First-principles data

When Cs2Rb2CdP2 [R-3m] is calculated with r2SCAN, the density is 3.348 g/cm³, the mean distance to the nearest neighbour is 3.079 Å, the lattice constant a is 6.029 Å, the lattice constant c is 28.89 Å and the mean distance from the Rb site to its 9 nearest neighbours is 3.823 Å.

We ran rigid-ion Morse (force field) on B1 ZnO (uniaxial strain ∥ [001]: +1%) (remark: without LO-TO splitting) and found that its highest zone-center phonon is 343 cm-1. Experimentally, ZnO (P63mc) has a highest zone-centre phonon of 552 cm⁻¹ (the silent B1 mode, at 10 K, by inelastic neutron scattering, on a single crystal).

When Fe2P2O7 [C2/m] is calculated with PBEsol+U, the largest spin moment on one atom is 3.842 μB.

When Sc2Sb [P4/nmm] is calculated with r2SCAN, the volume is 23.2 Å³/atom. Experimentally, it has a volume of 23.09 Å³/atom (293 K, diffraction).

We ran HSE06 on Sc2Se2O6ClF [Pm] and found that its calculated band gap is 5.62 eV.

We ran PET-OMAD-S (machine-learned potential) on Sr2CdH6 [Fm-3m] and found that its bulk modulus is 40 GPa.

We ran PBEsol on Y3ScCu4 [P4/mmm] and found that its volume is 19.2 Å³/atom.

When Ca2Al2Se5 [P-3m1] (+0.5% biaxial strain in the (0001) plane) is calculated with HSE06+D3, the calculated band gap is 1.66 eV.